compound & space group & case & measured & method & remark & result \\
\hline
MnCl3 & C2/m & - & - & r2SCAN+U & - & maximum on-site magnetic moment 3.74 Bohr magnetons; magnetization 0.00 T; energy by which FM order is favored over the best competing order -18 meV per magnetic atom \\
NeLaOBr & P4/nmm & - & - & r2SCAN+rVV10 & - & shear modulus 13 GPa; Young's modulus E 33 GPa \\
PtCeSi & I4_1md & - & - & DFT-r2SCAN & the magnetic order is undecided & magnetic moment per atom 0.00 Bohr magnetons per atom \\
PdCo2MnN & P4/mmm & - & - & DFT-r2SCAN & - & enthalpy of formation -0.23 eV atom⁻¹ \\
In2Pd3MgLi2 & Pmmm & NM calculation & - & r2SCAN+rVV10 & - & atomic volume 16.3 Å^3/atom \\
ReTaTe4 & Pmma & - & - & r2SCAN+rVV10 & - & magnetic moment per atom 0.00 Bohr magnetons per atom \\
TcTiPb2O6 & Imm2 & - & - & DFT-r2SCAN & - & enthalpy of formation -1.95 eV atom⁻¹ \\
B4O3N2 & Imm2 & - & - & DFT-r2SCAN & - & calculated density 3.38 g/cc; decomposition energy (negative if stable) 107 meV atom⁻¹; cohesive energy 6.68 eV atom⁻¹ \\
Cd2SrP2 & P-3m1 & - & band gap 1.29 eV (a direct gap, at 298 K, by photoluminescence, on a powder) & DFT-PBE & - & calculated smallest direct band-gap energy Eg,dir 0.72 eV \\
HfLu2Se4S & C2/m & - & - & r2SCAN+rVV10 & - & atomic volume 25.7 Å^3/atom \\
BeFe2Ti & Fm-3m & - & - & DFT-r2SCAN & - & enthalpy of formation 0.01 eV atom⁻¹ \\
LiLu2NbO6 & Pmn21 & - & - & DFT-HSE06 & - & calculated smallest direct band-gap energy Eg,dir 5.21 eV; calculated density 7.07 g/cc \\
Bi2Br3F3 & P1 & NM calculation & - & DFT-PBE & - & calculated density 5.63 g/cc; cohesive energy 3.13 eV atom⁻¹ \\
CaPt(CN)2 & R-3m & - & - & DFT-r2SCAN & - & calculated density 4.79 g/cc; decomposition energy (negative if stable) 318 meV atom⁻¹; cohesive energy 5.79 eV atom⁻¹; DOS at EF 0.09 per eV per atom \\
MnNiAc2O6 & Fm-3m & - & - & r2SCAN+U fit to orders & - & spin-wave bandwidth from exchange constants fitted to magnetic orderings 264 meV; Weiss temperature θ from a fit to spin-configuration energies 461 K; spin wave stiffness coefficient from exchange constants fitted to spin configurations 184 meV Å² \\
cubic CsPbBr3 & Pm-3m & - & - & DFT-PBE & - & enthalpy of formation -1.31 eV atom⁻¹ \\
scandium aluminate perovskite & Pnma & - & volume 9.30 Å³/atom (diffraction) & DFT-PBE & - & atomic volume 9.5 Å^3/atom \\
LaBaON & P2_1/c & - & - & DFT-PBE & - & calculated density 5.45 g/cc; decomposition energy (negative if stable) 43 meV atom⁻¹; cohesive energy 5.49 eV atom⁻¹ \\
NiLiNaP2 & Cmcm & - & - & DFT-HSE06 & - & calculated band gap 0.61 eV \\
AlMnSr2O5 & Pnma & - & - & DFT-HSE06 & - & decrease in HSE06 Eg on switching to the FM configuration 1.93 eV; HSE06 band gap in the ferromagnetic state 0.94 eV \\
double perovskite UMgSr2O6 & - & - & - & DFT-r2SCAN & - & magnetic moment per atom 0.00 Bohr magnetons per atom \\
Ti2LaBaO5 & P4/mmm & - & - & DFT-r2SCAN & - & calculated density 6.17 g/cc; decomposition energy (negative if stable) 7 meV atom⁻¹; cohesive energy 6.54 eV atom⁻¹; DOS at EF 0.36 per eV per atom \\
VAcO4 & I4_1/amd & - & - & DFT-r2SCAN & - & calculated density 5.79 g/cc; cohesive energy 6.54 eV atom⁻¹ \\
Nb2AcYO8 & I-4 & - & - & DFT-r2SCAN & - & enthalpy of formation -3.41 eV atom⁻¹ \\